Calculated properties

Compound	Symmetry	Case	Method	Remark	Ionization potential [eV]	experiment
InGaAlAs3	P3m1	(11-20) surface, 4.1 Å film	HSEsol	-	5.8	-
ordered SnS$_{0.25}$Se$_{1.75}$	-	neutral sulfur on the selenium site (S$_\text{Se}$) (site 4 of 7) in a sheet, 36-atom cell	DFT (PBE)	doubtful	6.1	-
AlBAs$_2$(11$\bar{2}$0) surface	R3m, #160	7.4 Å film	DFT (PBEsol)	-	5.1	-
ScTlS$_2$(11$\bar{2}$0) surface	P6$_3$/mmc, #194	9.5 Å film	DFT (PBE)	-	4.3	-
HfZr$_2$Se$_6$	C2/m, #12	two-dimensional (2D) nanosheet, 1 layer	DFT (PBEsol)	-	5.5	-
monoclinic GaAlO$_3$(001) surface	C2/m, #12	16.7 Å film	DFT (PBEsol)	-	6.7	-
AlN(10$\bar{1}$0) surface	-	5.4 Å film	TPSS	-	5.7	AlN (P63mc): ionisation energy 9.5 eV (air-exposed epitaxial film, unchanged after sputter and anneal, synchrotron ARUPS)
SnGeSb4Te8	-	sheet	optB88-vdW	doubtful	4.6	-
ordered GaSe$_{0.5}$S$_{0.5}$	P$\bar{3}$m1, #164	two-dimensional (2D) nanosheet, 4 layers	DFT (PBE)	-	5.6	-
orthorhombic GeSe	-	two-dimensional (2D) nanosheet, 2 layers	r2SCAN+rVV10	-	5.0	GeSe (orthorhombic (GeS-type, Pnma)): ionisation energy 5.47 eV (photoemission)
TlF	-	two-dimensional (2D) nanosheet	MS2	-	5.9	-
2H-WS$_2$	-	two-dimensional (2D) nanosheet, 2 layers	rev-vdW-DF2	-	5.6	WS2 (R3m): ionisation energy 5.74 eV (film, 1 layer)